| crystal | space group | case | measured | theory | result |
|---|---|---|---|---|---|
| tetragonal NaKNiF$_4$ | No. 107 | +2.4% biaxial strain in the (001) plane | - | PBE+U | net magnetic moment 0.3 μB per atom |
| ReV2TaS8 | #10 | - | - | r2SCAN+D3(BJ) | mean distance from the V site to its 6 nearest neighbours 2.359 Å |
| orthorhombic Ga$_2$PAs | No. 31 | - | GaP0.5As0.5 (alloy, F-43m): band gap = 2.05 eV | DFT-PBEsol | theoretical band gap 1.0 eV |
| cubic nickel oxide | No. 216 | on the lattice of ZnO | unstrained NiO (Fm-3m): shear modulus = 90.77 GPa (single crystal, 298 K), Young's modulus = 231.9 GPa (single crystal, 298 K) | DFT-PBEsol | density of states within about 0.2 eV of the Fermi level 0.885 states/eV per atom; mean Fermi velocity 2.284 10⁵ m/s; spin polarisation near the Fermi level -64.57 %; shear modulus (Hill average) 32.74 GPa; Young's modulus (Hill average) 88.56 GPa; elastic constant C11 126.4 GPa |